Ta$_5$Sn (Cmmm) was studied in PBEsol, where its ρ(300 K) equals 40.5 μΩ cm. MgZn5O6 (P-3m1) (at 6 GPa) was studied in HSEsol, where its theoretical bandgap energy equals 3.27 eV. SnGe$_2$ (P-3m1) was studied in r²SCAN, where its unit cell dimension a equals 4.233 Å, its c equals 10.38 Å, its calculated density equals 5.445 g/cm^3, its mean nearest-neighbour (NN) spacing equals 2.512 Å, its d$_{min}$(Ge–first shell) equals 2.460 Å and its longest Ge bond length in the first coordination shell equals 2.617 Å. Within LDA, HfWSe$_2$Te$_2$ (P3m1) is found to have a density of states within about 0.2 eV of the Fermi energy of 0.327 states/eV per atom. Within PBEsol+SOC, ErPtP (F-43m) is found to have a magnetic moment of 0.89 μB per atom. Ca2BaTe3 (P-3m1) was studied in TASK, where its direction-averaged hole mass m$_h$ (harmonic mean) equals 0.446 mₑ. Within r²SCAN, Ca$_2$La$_4$Mn$_2$ON (I4/mmm) is found to have a lowest q = 0 optical phonon frequency ν$_{opt}$ (minus sign if imaginary) of -33.31 cm⁻¹. Within r²SCAN, HfPtO4 (I41md) is found to have a direction-averaged hole mass m$_h$ (harmonic mean) of 1.617 mₑ. Within LDA (VWN), Cu$_3$In$_4$ (Cmmm) (cell parameters taken from Rh$_3$In$_4$) is found to have a density of states within about 0.2 eV of the Fermi energy of 0.337 states/eV per atom. Within r2SCAN+rVV10+SOC, LaPdGe2Si (I4mm) is found to have an E$_f$ of -0.74 eV atom⁻¹. Ni$_2$Ga$_2$Al (P-3m1) (+1% (0001) biaxial strain, out-of-plane dimension fixed) was studied in HSE06, where its theoretical bandgap energy equals 0.00 eV. Within HSE06, Y$_2$NiZn (Amm2) (remark: without LO-TO splitting) is found to have a maximum zone-center phonon frequency (no LO-TO splitting) of 190 cm⁻¹. Within PBEsol, MgZn$_2$SSe$_2$ (Cmc2$_1$) is found to have a direction-averaged hole mass m$_h$ (harmonic mean) of 0.394 mₑ, a VRH shear modulus G of 23.36 GPa, an aggregate Young's modulus Y (VRH) of 62.28 GPa, a Poisson's ratio (Hill) of 0.333 and a polycrystalline longitudinal elastic wave velocity v$_l$ of 4.685 km/s. Cs$_2$HgBr (Cmcm) was studied in HSEsol, where its volume per atom equals 49.4 Å^3/atom. TaIr (Pnma) was studied in PET-OMat-S (machine-learned potential) (remark: without LO-TO splitting), where its maximum zone-center phonon frequency (no LO-TO splitting) equals 190 cm⁻¹. Within PBEsol, VNi$_3$Se$_4$ (P-43m) (remark: without LO-TO splitting) is found to have a maximum zone-center phonon frequency (no LO-TO splitting) of 348 cm⁻¹. Al$_4$NP$_2$As (P-4m2) was studied in PBEsol, where its bulk elastic modulus equals 98 GPa. Ti$_2$Mn$_3$Fe (R-3m) was studied in PBEsol, where its density of states within about 0.2 eV of the Fermi energy equals 1.088 states/eV per atom, its spin polarisation near the Fermi level equals -7.29 %, its VRH shear modulus G equals 79.36 GPa, its aggregate Young's modulus Y (VRH) equals 212.3 GPa, its elastic stiffness coefficient c$_{11}$ equals 317.6 GPa and its elastic stiffness coefficient c$_{12}$ equals 172.0 GPa. SrLaPt$_2$P$_2$ (P-3m1) was studied in WC, where its density of states within about 0.2 eV of the Fermi energy equals 0.226 states/eV per atom. PbGaAlO$_4$ (P4/nbm) was studied in MACE-MPA-0 (machine-learned potential), where its E$_f$ equals -2.02 eV atom⁻¹. Within HSE06, La$_4$AsTe$_3$ (Cmmm) (remark: doubtful: it includes the strain energy of another functional's geometry) is found to have an E$_f$ of -1.86 eV atom⁻¹. Within PBEsol, Sn$_2$O$_3$ (tin sesquioxide) (P2$_1$/c) is found to have a lowest q = 0 optical phonon frequency ν$_{opt}$ (minus sign if imaginary) of 62.42 cm⁻¹, a mean clamped-ion dielectric constant of 6.668 and a static refractive index n(0) averaged over directions of 2.582. Within PBEsol, SnGeSi$_4$ (P3m1) (remark: doubtful: the gap is so narrow that the bands may be crossed or inverted) is found to have a theoretical bandgap energy of 0.06 eV. Within LAK, YZnPO (P4/nmm) is found to have a theoretical smallest direct gap of 1.989 eV. Within PET-MAD-S 1.6 (machine-learned potential), Sr2SbSnBi (P21/m) is found to have a volume per atom of 37.5 Å^3/atom. Li$_3$SO$_4$F (P-43m) was studied in PBEsol, where its mean clamped-ion dielectric constant equals 2.470, its static refractive index n(0) averaged over directions equals 1.572 and its double refraction (n$_e$ − n$_o$) equals 0.000. ZrPd$_3$ (I4/mmm) was studied in HSE06, where its elastic-constant Debye temperature T$_D$ equals 349.1 K. Within LDA, ordered MgGe$_{0.5}$Si$_{0.5}$As$_2$ (I-4) (remark: doubtful) is found to have an electron effective mass m* of 0.10 mₑ. Within HSE06, Mg$_2$PbZnSe$_4$ (I-42m) (cell parameters taken from Mg$_2$HgZnSe$_4$) is found to have a theoretical smallest direct gap of 2.684 eV. Within r²SCAN, NbRuNiAl (I-4m2) (at 2 GPa) is found to have a theoretical bandgap energy of 0.00 eV. ordered Hg$_{0.5}$Zn$_{0.5}$Se (I-42d) (P = 4.5 GPa) was studied in MACE-MPA-0 (machine-learned potential), where its lowest q = 0 optical phonon frequency ν$_{opt}$ (minus sign if imaginary) equals 21.36 cm⁻¹. Experiment gives unstrained TiAg (P4/mmm) a volume of 17.17 Å³/atom (diffraction). Within PBEsol, TiAg (Pmma) (under biaxial strain of +1.2% in the (010) plane) is found to have a volume per atom of 16.5 Å^3/atom.